Task: estimate the DFT (LDA) result for monoclinic C5OsSe5 (C2/c).
Answer: electron effective mass 1.91 m_e

Task: estimate the SevenNet-0 (machine-learned potential) result for monoclinic La5Pb2O12 (C2/m).
Answer: shear modulus (Hill average) 38.00 GPa, Young's modulus (Hill average) 102.1 GPa, Poisson's ratio (Hill average) 0.344, longitudinal speed of sound in a polycrystal 4.846 km/s, transverse speed of sound in a polycrystal 2.365 km/s and elastic Debye temperature 309.2 K

Task: estimate the DFT (r2SCAN) result for CoNiCu3Al5 (P4mm) (remark: without LO-TO splitting).
Answer: highest zone-center phonon 394 cm-1

Task: estimate the PET-OMat-S (machine-learned potential) result for Ru2Hf2C3 (C2/m).
Answer: volume 12.6 Å³/atom

Q: What does DFT-PBEsol give for tetragonal Ti4RhCo3 (P4/mmm) (in the Sc4RhCo3 lattice)?
A: The magnetic moment is 0.40 μB/atom.

Task: estimate the hybrid DFT (HSE06) result for thortveitite (Sc2Si2O7) (C2/m) (at 7.5 GPa).
Answer: volume 11.1 Å³/atom
In experiments on Sc2Si2O7 (C2/m) at ambient pressure, the volume is 11.47 Å³/atom (diffraction).

Q: What does MACE-MPA-0 (machine-learned potential) give for trigonal Ca2PdAu3In2 (P3m1) (biaxial ε_∥ = +1%, (0001) plane)?
A: The volume is 22.8 Å³/atom.

Task: estimate the r2SCAN+rVV10 result for ScHSSe (Cmc21) (+3% biaxial strain in the (010) plane, other dimensions held).
Answer: energy relative to the unstrained cell 13.30 meV/atom and mean in-plane stress, positive in tension 3.140 GPa